First-principles data

Compound & Space group & Case & Method & Remark & Result & experimental value \\
\hline
LaCuSb (lanthanum copper antimonide) & P-6m2 & - & PBEsol & - & ω_p ∥ c 2.956 eV; ⟨ρλ⟩ (orientational average) 17.05 10⁻¹⁶ Ω m²; (ρλ)_ab 17.20 10⁻¹⁶ Ω m²; product of resistivity and electron mean free path along the c direction 16.75 10⁻¹⁶ Ω m²; ν_VRH 0.237; isotropic aggregate V_P 4.491 km s⁻¹ & - \\
intermetallic Sc2RuPd & P4/mmm & - & SevenNet-0 (machine-learned potential) & without LO-TO splitting & highest optical phonon frequency at Γ 253 cm^-1 & - \\
F6K2S & Fm-3m & - & WC & - & mean atomic volume 15.6 A^3/atom & - \\
GeMg2O6Ti & R3 & - & PET-OMAD-S (machine-learned potential) & - & mean atomic volume 10.0 A^3/atom & - \\
GaAlN2 (gallium aluminum nitride) & R-3m & - & PBEsol & - & mean atomic volume 8.9 A^3/atom & - \\
Cu2GeS2Se & Imm2 & (001)-plane biaxial strain: +1% & MACE-MPA-0 (machine-learned potential) & - & mean atomic volume 19.9 A^3/atom & - \\
LiYRhAs (lithium yttrium rhodium arsenide) & F-43m & - & PET-MAD-S 1.6 (machine-learned potential) & without LO-TO splitting & highest optical phonon frequency at Γ 314 cm^-1 & - \\
intermetallic MgTiAuLi & F-43m & - & PET-MAD-S 1.6 (machine-learned potential) & - & bulk elastic modulus 83 GPa & - \\
Hf2S3Te3V & P3m1 & - & r²SCAN+rVV10 & - & lowest q = 0 optical phonon frequency ν_opt (minus sign if imaginary) -54.13 cm^-1 & - \\
AlGa2InSe3Te & Cm & - & r²SCAN+D3(BJ) & - & mean atomic volume 27.6 A^3/atom & - \\
Ba2AgAs (barium silver arsenide) & R3m & - & HSE06 & - & theoretical band gap 1.12 eV & - \\
O8SiSn6 & F-43m & at 7.5 GPa & MS0 & - & theoretical lowest direct bandgap 0.981 eV & - \\
CdS & P3121 & - & r2SCAN & - & lowest q = 0 optical phonon frequency ν_opt (minus sign if imaginary) 31.78 cm^-1 & - \\
Ga4H4S3Te & P1 & - & PBEsol+D3(BJ) & doubtful: it relaxed to a cell whose proportions differ from the given one's by over 8% & effective mass of electrons 0.41 m_e & - \\
IBr (iodine(I) bromide) & Cmcm & - & PET-OMat-S+D3(BJ) (machine-learned potential) & doubtful: it relaxed to a cell whose proportions differ from the given one's by over 8%; without LO-TO splitting & highest optical phonon frequency at Γ 181 cm^-1 & - \\
montroydite (HgO) & Pnma & +1.12% shear strain between [100] and [001] & HSE06+D3 & doubtful: two programs disagree under rVV10 & mean distance to the closest neighbouring atom 2.029 Å; shortest Hg–neighbor distance in the first coordination shell 2.027 Å; d_max from Hg to its first coordination shell 2.033 Å & - \\
Rb3NbSeTe3 & R3m & +1.2% biaxial strain in the (0001) plane & PBEsol & doubtful & ε(0) 9.3 & - \\
InMnP (indium manganese phosphide) & P4/nmm & - & MACE-MPA-0 (machine-learned potential) & without LO-TO splitting & highest optical phonon frequency at Γ 302 cm^-1 & - \\
hexagonal diamond elemental silicon & - & - & PET-OMAD-S (machine-learned potential) & - & mean atomic volume 20.0 A^3/atom & Si (Fd-3m): volume = 20.02 Å³/atom (298 K, diffraction) \\
Cu2MgSe3SnTe & Cm & - & r2SCAN & - & theoretical band gap 0.21 eV & - \\
intermetallic In2SnPb & I-4m2 & uniaxial strain ∥ [010]: +2%, transverse dimensions constant & PBEsol+D3(BJ) & - & average DOS within approximately ±0.2 eV of the Fermi level 0.543 states/eV per atom & - \\
CN2Nb2V & Amm2 & - & r2SCAN & - & electron-phonon interaction constant lambda 0.346; mean free path l_e of conduction electrons at 300 K 4.760 nm & - \\
Al2As3Ga2Sb & C2 & - & GFN1-xTB (tight binding) & without LO-TO splitting & highest optical phonon frequency at Γ 339 cm^-1 & - \\
intermetallic ZrZn2Ga & Fm-3m & - & PET-OMat-S (machine-learned potential) & doubtful: the cell is unstable against strain in DFT & C11 42.88 GPa; C12 97.79 GPa; C44 3.09 GPa & - \\
CsRb2BiF6 (cesium rubidium bismuth fluoride) & R3 & - & LDA & - & theoretical band gap 4.66 eV & - \\
AgCaSe4SrY & P2/m & - & rev-vdW-DF2 & - & mean atomic volume 26.4 A^3/atom & - \\
AlGa3P3Sb & R3m & - & GFN1-xTB (tight binding) & - & lowest q = 0 optical phonon frequency ν_opt (minus sign if imaginary) 26.49 cm^-1 & - \\
GeO4Ti & Cmmm & at the lattice parameters of HfGeO4 & PBEsol & - & theoretical band gap 0.88 eV & - \\
BrCl5GaLuRb2 & P1 & - & TM & - & harmonic mean of the directional hole effective masses 0.794 m_e & - \\
CaFHO & R3m & - & HSE06 & - & mean atomic volume 13.9 A^3/atom & - \\
Lu2ZnSb & Amm2 & - & PBEsol & - & bulk elastic modulus 78 GPa & - \\
IrMnTe4 (iridium manganese telluride) & P2/m & - & rVV10 & - & bulk elastic modulus 46 GPa & - \\